Simulation summary

compound	space group	case	observed	method	remark	result
monoclinic Mn₂GeBr₆	C2/m, monoclinic	Te on the Br site (next to 2 Ge and 1 Mn), 1 in every 24 substituted	-	PBE0-1/3	-	calculated largest gap near EF 2.996 eV; net spin magnetization integrated over the cell 39 μB; largest single-site spin moment (m_max) 4.597 μB
2H-WTe2	P63/mmc	-	WTe2 (1T' monolayer, Pmn21): band gap = 0.06 eV (monolayer, film, doped, ARPES)	rev-vdW-DF2	-	calculated largest gap near EF 0.969 eV; calculated energy gap between occupied and unoccupied states 0.969 eV
BaNiO3	P63mc	Co substituting for Ni, 1 in 6	-	vdW-DF2	-	calculated largest gap near EF 0.818 eV; calculated energy gap between occupied and unoccupied states 0.000 eV
tetragonal NiTa₂O₆	P4₂/mnm, tetragonal	Cr on the Ni site, doped with 25% chromium	-	HSE06	doubtful: the moment doesn't fit the electron count, so bands are partly filled on this k-mesh	calculated largest gap near EF 2.889 eV; calculated energy gap between occupied and unoccupied states 0.000 eV; net spin magnetization integrated over the cell 9 μB; largest single-site spin moment (m_max) 2.884 μB
monoclinic MgHfTi₂O₇	C2, monoclinic	neutral Hf on the Ti site, calculated in a cell of 33 atoms	-	HSE06	-	calculated largest gap near EF 5.466 eV; calculated energy gap between occupied and unoccupied states 5.466 eV
monoclinic AlB₂N₃	Pm, monoclinic	Sb on the N site (site 4 of 6), 1 in every 36 substituted	-	HSE06	-	calculated largest gap near EF 2.374 eV; calculated energy gap between occupied and unoccupied states 2.374 eV
trigonal ZrSnPt₂S₈	P3m1, trigonal	neutral missing S atom (site 5 of 8), calculated in a cell of 36 atoms	-	HSE06	-	calculated largest gap near EF 0.411 eV; calculated energy gap between occupied and unoccupied states 0.411 eV
trigonal Zn₆S₅Se	P31m, trigonal	-	-	MVS	-	calculated largest gap near EF 3.307 eV; calculated energy gap between occupied and unoccupied states 3.307 eV